Simulation summary

- ordered Mg0.25Zn0.75O (Cmc21, No. 36): DFT-r2SCAN volume per atom 11.9 A^3/atom
- ordered Ba0.5Sr0.25Ca0.25TiO3 (I4/mmm, No. 139): DFT-PBEsol volume per atom 12.1 A^3/atom
- Sc2SeTe2 (R-3m, No. 166): optB86b-vdW volume per atom 26.9 A^3/atom
- PbSnSTe (P4/mmm, No. 123): PET-OMAD-S (machine-learned potential) volume per atom 28.8 A^3/atom
- rock-salt NaH: DFT-PBEsol volume per atom 13.7 A^3/atom [measured: volume = 14.53 Å³/atom (diffraction)]
- GaInAsBi (R3m, No. 160): DFT-PBE volume per atom 31.5 A^3/atom
- TaVO5 (P21/m): DFT-PBEsol volume per atom 12.8 A^3/atom [measured: TaVO5 (Pnma): volume = 16.19 Å³/atom (diffraction)]
- pseudobrookite-type MgTi2O5: PET-OMat-S+D3(BJ) (machine-learned potential) volume per atom 11.5 A^3/atom [measured: volume = 11.37 Å³/atom (diffraction)]
- TeMoO6 (P4mm): DFT-PBEsol volume per atom 13.7 A^3/atom
- epsilon-FeSi-type NiSi: PET-OMAD-S (machine-learned potential) volume per atom 11.2 A^3/atom [measured: NiSi (Pnma): volume = 12.10 Å³/atom (diffraction)]
- monoclinic HfO2 (P21/c, No. 14): DFT-PBEsol volume per atom 11.3 A^3/atom [measured: volume = 11.53 Å³/atom (diffraction)]
- La9Pd4Pt2 intermetallic (P1, No. 1): DFT-PBEsol volume per atom 26.7 A^3/atom